{"formula": "Cd14GeTe16", "sg": "I-42m, #121", "case": "interstitial Ag (Ag_i)", "xc": "r²SCAN+rVV10", "remark": "may include the filling of a band", "binding energy of one added Ag atom [eV]": -0.35}
{"formula": "Ti2RuAl", "sg": "Pmma", "xc": "DFT (PBEsol)", "shear modulus [GPa]": 57, "Young's modulus [GPa]": 154}
{"formula": "Cs4Nb20S41", "sg": "R3m, #160", "xc": "r²SCAN+rVV10", "remark": "the magnetic order is undecided", "largest atomic moment [μB]": 0.37, "magnetisation [T]": 0.00, "size of the spin polarisation at Fermi level [%]": 0.00, "lead of parallel spins over the best other order [meV per magnetic atom]": -12}
{"formula": "Sb2O5", "sg": "C2/m, #12", "xc": "hybrid DFT (HSE06)", "volume [Å³ per atom]": 12.0, "measured": "Sb2O5 (C2/c): volume 11.37 Å³/atom (diffraction)"}
{"formula": "Ac2BeO4", "sg": "P21/c, #14", "xc": "DFT (r2SCAN)", "net magnetic moment [μB per atom]": 0.00}
{"formula": "WMnFeAl", "sg": "F-43m, #216", "xc": "DFT (r2SCAN)", "volume [Å³ per atom]": 12.3}
{"formula": "Mn7Al17O32", "sg": "P-43m, #215", "xc": "DFT (r2SCAN)", "density [g/cm³]": 4.11, "energy above competing phases [meV/atom]": 44, "cohesive energy [eV/atom]": 6.05, "states at Fermi level [per eV per atom]": 0.13}
{"formula": "DySbTe", "sg": "P4/nmm, #129", "xc": "DFT (r2SCAN)", "remark": "4f moments left out", "net magnetic moment [μB per atom]": 0.00}